Computed values

At the PET-MAD-S 1.6 (machine-learned potential) level, hexagonal N3NbZr2 (P-6m2) shows a ΔEf of -1.51 eV per atom.
At the optB86b-vdW level, a two-dimensional crystal of HfSe4Sn shows an electron work function of 6.05 eV.
At the r2SCAN level, Cd3ZnSeTe3 (R3m) shows a unit cell dimension a of 4.480 Å, a unit-cell parameter c of 44.08 Å, a crystal density of 5.620 g/cc, a mean distance to the closest neighbouring atom of 2.701 Å, a shortest Te nearest-neighbour distance of 2.647 Å and a longest Te bond length in the first coordination shell of 2.842 Å.
At the r2SCAN level, rhombohedral N3TaW2 (R32) shows an electronic density of states near the Fermi level (within about 0.2 eV) of 0.449 states/eV per atom.
At the r2SCAN level, monoclinic S3SeZn4 (Pm) (uniaxial strain ∥ [001]: -0.75%) shows a cell volume per atom of 20.3 Å³/atom.
At the GFN1-xTB (tight binding) level, monoclinic MoS4W (Pm) (remark: doubtful) shows an electron effective mass m* of 0.79 m₀.
According to r2SCAN+D3(BJ), zinc-blende gallium mononitride (F-43m) (+2.25% uniaxial deformation along [111], cell otherwise fixed) has a strain energy of 7.163 meV/atom and an axial stress under uniaxial loading (tensile positive) of 9.245 GPa.
According to SevenNet-l3i5 (machine-learned potential), tetragonal GePdPtSi (P4mm) (remark: doubtful: it relaxed to a cell whose proportions differ from the given one's by over 8%) has a Voigt–Reuss–Hill shear modulus of 19.93 GPa, an E_VRH of 57.18 GPa, an isotropic Poisson ratio (VRH) of 0.434, a vL (polycrystal) of 4.005 km/s, a vt (polycrystal) of 1.365 km/s and a Debye temperature ΘD from the average sound velocity of 184.9 K.
At the PBE level, wurtzite aluminium nitride (+2% uniaxial deformation along [0001], cell otherwise fixed) (remark: without LO-TO splitting) shows a highest-frequency Γ mode without LO–TO splitting of 687 cm^-1. When AlN (F-43m) is measured, the highest zone-centre phonon is 646 cm⁻¹ (film, infrared spectroscopic ellipsometry).
According to PET-MAD-S 1.6 (machine-learned potential), rhombohedral InN4Sc2Y (R3m) ((0001) in-plane biaxial strain of -0.75%) has a cell volume per atom of 12.3 Å³/atom.
According to mBJ, rhombohedral Al5As2P3 (R3m) has an electron effective mass m* of 0.37 m₀.
At the MACE-MPA-0 (machine-learned potential) level, orthorhombic Hf2O8SnZr (Pmm2) (remark: without LO-TO splitting) shows a highest-frequency Γ mode without LO–TO splitting of 657 cm^-1.